With rMS-RPBEl, we obtain for ordered Ba<sub>0.5</sub>Sr<sub>0.5</sub>Hg<sub>2</sub> (space group F-43m) a computed band-gap energy of 0.0 eV.
Calculations on a (0 1 0) slab of intermetallic ZrTi<sub>4</sub>Ir (space group C2/m) (4.5 Å film) with HSE12 yield a computed band-gap energy of 0.0 eV.
With HSE06, we obtain for the iron silicide Fe<sub>2</sub>Si (space group P-3m1) a computed band-gap energy of 0.0 eV.
Calculations on the cesium cobalt phosphide CsCo<sub>2</sub>P<sub>2</sub> (space group I4/mmm) with PBEsol yield a computed band-gap energy of 0.0 eV.
With HSE06, we obtain for a (001)-oriented film of hafnium vanadium carbide Hf<sub>4</sub>VC<sub>5</sub> (about 11 Å thick ({100} on the underlying cubic axes), with Si for the outermost C) a computed band-gap energy of 0.0 eV.
With HSE06, we obtain for CrPt5 (space group Cmmm) a computed band-gap energy of 0.0 eV.
Calculations on a (11-20) slab of BaInTeO<sub>6</sub> (space group P312) (8.2 Å film) with HISS yield a computed band-gap energy of 0.0 eV.
Calculations on a (1 0 0) slab of Tl<sub>2</sub>HgGeTe<sub>4</sub> (space group I-42m) (4.2 Å film) with r2SCAN yield a computed band-gap energy of 0.8 eV.
With HSE06, we obtain for a (0 1 0) slab of LiC<sub>2</sub>HO<sub>2</sub> (space group P-1) (9.4 Å film) a computed band-gap energy of 4.7 eV.
With HSEsol+SOC, we obtain for Ni4Al2Si5Ge (space group P1) a computed band-gap energy of 0.0 eV.
With HSE06, we obtain for the lead mercury selenide PbHg<sub>3</sub>Se<sub>4</sub> (space group Pmn2<sub>1</sub>) a computed band-gap energy of 1.4 eV.
With HSE06, we obtain for a (1 0 1) slab of intermetallic La<sub>2</sub>Pd<sub>2</sub>Sn (space group P4/mbm) (12.2 Å film) a computed band-gap energy of 0.0 eV.
With HSE06, we obtain for Cd<sub>2</sub>Hg<sub>2</sub>SSe<sub>3</sub> (space group Amm2) a computed band-gap energy of 0.7 eV.
Calculations on a (10-10) slab of intermetallic FeCo<sub>4</sub> (space group P-3m1) (8.5 Å film) with HSE06 yield a computed band-gap energy of 0.0 eV.
With r²SCAN+D3(BJ), we obtain for the (110) surface of Mg4ZrZn5 (space group P4/mmm) (4.5 Å film) a computed band-gap energy of 0.0 eV.
In the lab, Ca3SiO (Imma) shows a band gap of 0.87 eV (powder, diffuse reflectance). Calculations on Ca<sub>3</sub>SiO (space group Imma) with HSE06 yield a computed band-gap energy of 0.6 eV.
With HISS, we obtain for a (101) film of Nb4CrSi3 (about 9 Å thick, with V for the outermost Nb) a computed band-gap energy of 0.0 eV.
With HSE06, we obtain for a (010)-oriented film of Bi<sub>2</sub>InSbTe<sub>6</sub> (about 10 Å thick (on the ordered crystal's own axes), with Sc for the outermost Sb) a computed band-gap energy of 0.0 eV.
Calculations on a (110)-oriented film of intermetallic W<sub>2</sub>IrRh (about 8 Å thick, with Ni for the outermost Rh) with HSEsol yield a computed band-gap energy of 0.0 eV.
With HSE06, we obtain for a (11-20) slab of lanthanum palladium silver germanide La<sub>2</sub>PdAgGe<sub>2</sub> (space group P-6m2) (11.0 Å film) a computed band-gap energy of 0.0 eV.
Calculations on the manganese cobalt oxide Mn<sub>2</sub>CoO<sub>6</sub> (space group P-31m) with HSE03 (remark: doubtful) yield a computed band-gap energy of 2.3 eV.
Calculations on a (100) film of Zr2Ge (about 10 Å thick) with LDA yield a computed band-gap energy of 0.0 eV.
With HISS+SOC, we obtain for the (010) surface of Na2PtS2 (space group Immm) (16.5 Å film) a computed band-gap energy of 1.4 eV.
With PBEsol, we obtain for the (101) surface of RbSrCl2Br (space group P4/mbm) (7.0 Å film) (remark: doubtful: the cells may differ in a second way, such as a distortion that only some of them made, so their differences needn't come from the stated change) a computed band-gap energy of 4.3 eV.
Calculations on NaLiAg4Cl6 (space group Cmmm) with HSE06 yield a computed band-gap energy of 2.7 eV.
Calculations on a sheet of HfZrS2Se2 (space group Cm) (1 layer) with HSE06+D3 yield a computed band-gap energy of 1.5 eV.
Calculations on a (110)-oriented film of ordered AlP<sub>0.5</sub>As<sub>0.5</sub> (about 8 Å thick, with Sb for the outermost As) with r2SCAN yield a computed band-gap energy of 1.4 eV.
With HSE06, we obtain for the (11-20) surface of Li2TeF6 (space group P-31m) (10.1 Å film) a computed band-gap energy of 6.1 eV.
Calculations on Ba8Cu3Au3Zn2 (space group Fmm2) with HSE06 yield a computed band-gap energy of 0.0 eV.
Calculations on Mg<sub>3</sub>Zn<sub>3</sub>S<sub>5</sub>Se (space group Cm) with HSE06 yield a computed band-gap energy of 3.6 eV.
Calculations on a (1 1 0) slab of intermetallic Rh<sub>3</sub>Cu<sub>4</sub> (space group I4/mmm) (5.7 Å film) with PBEsol yield a computed band-gap energy of 0.0 eV.
Calculations on a (100)-oriented film of intermetallic Nb<sub>3</sub>W<sub>4</sub>Mo<sub>4</sub> (about 14 Å thick (on the ordered crystal's own axes), with Ta for the outermost W) with WC yield a computed band-gap energy of 0.0 eV.